Computed values

- ordered Si0.5Ge0.25Sn0.25 (space group Cm, No. 8): GFN1-xTB (tight binding) average volume per atom 24.3 A^3/atom
- GeSi6C (space group P3m1): LDA average volume per atom 17.7 A^3/atom
- Cs2 Pt3 Se4 (space group Fmmm, No. 69): PBEsol average volume per atom 28.7 A^3/atom
- Au2 Cu1 Hf3 In3 Pd3 (space group Imm2, No. 44): PBEsol average volume per atom 17.5 A^3/atom
- Mg1 S3 Sn2 (space group Immm, No. 71): PBEsol average volume per atom 21.9 A^3/atom
- ordered Cd0.75Hg0.25Se (space group I-42m, No. 121): Stillinger-Weber (force field) average volume per atom 27.8 A^3/atom
- Li4 P2 Sr1 (space group R-3m, No. 166): HISS average volume per atom 17.6 A^3/atom
- Al2 Ca1 Se4 (space group I-4, No. 82): PET-OMat-S (machine-learned potential) average volume per atom 27.9 A^3/atom
- Ag1 Cd3 Ta6 (space group Amm2, No. 38): r2SCAN+SOC average volume per atom 18.6 A^3/atom
- half-Heusler HfIrAs: MACE-MPA-0 (machine-learned potential) average volume per atom 19.2 A^3/atom
- O2 Rb2 Zn1 (space group I4/mmm, No. 139): SevenNet-0 (machine-learned potential) average volume per atom 24.6 A^3/atom [measured: O2 Rb2 Zn1 (P21/c): volume 21.15 Å³/atom (diffraction)]
- Ga2 Se3 Te1 Tl2 (space group R3m, No. 160), +2.4% biaxial strain in the (0001) plane: LDA average volume per atom 28.6 A^3/atom
- Ca1 Cl2 I2 Pb1 (space group P-1, No. 2): rVV10 average volume per atom 35.8 A^3/atom
- InAlPAs (space group Pmm2), +0.75% uniaxial strain along [001]: PET-MAD-S 1.6 (machine-learned potential) average volume per atom 24.3 A^3/atom
- Ni2Bi (space group Fd-3m): optB88-vdW average volume per atom 16.0 A^3/atom
- Ba3 O9 Sr1 Ta2 (space group P-3m1, No. 164), -1.2% biaxial strain in the (10-10) plane: HISS average volume per atom 15.1 A^3/atom [measured: unstrained Ba3 O9 Sr1 Ta2 (P63/mmc): volume 16.34 Å³/atom (diffraction)]
- Cd3Hg3S2Se4 (space group P3m1): PET-OMat-S (machine-learned potential) average volume per atom 29.1 A^3/atom
- Ca2 F6 Sr1 (space group P-31m, No. 162), -0.8% biaxial strain in the (0001) plane: HISS average volume per atom 16.9 A^3/atom
- Ba3 O9 Pb1 Zr2 (space group P-3m1, No. 164), -1.5% biaxial strain in the (0001) plane: PBEsol average volume per atom 14.6 A^3/atom
- Ba2 Co1 Cu2 O2 S2 (space group I4/mmm, No. 139): PBEsol average volume per atom 16.4 A^3/atom
- LuBi2O4Cl (space group P4/mmm): r2SCAN+D3(BJ)-ATM average volume per atom 16.2 A^3/atom [measured: volume 16.18 Å³/atom (diffraction)]
- Na4RaP2 (space group R-3m): PET-MAD-S 1.6 (machine-learned potential) average volume per atom 26.3 A^3/atom
- Cd1 Pb1 S1 Se1 (space group P63mc, No. 186): AM05 average volume per atom 31.8 A^3/atom
- Ag2 S4 Ti1 Zn1 (space group I-4, No. 82): ωB97X average volume per atom 22.6 A^3/atom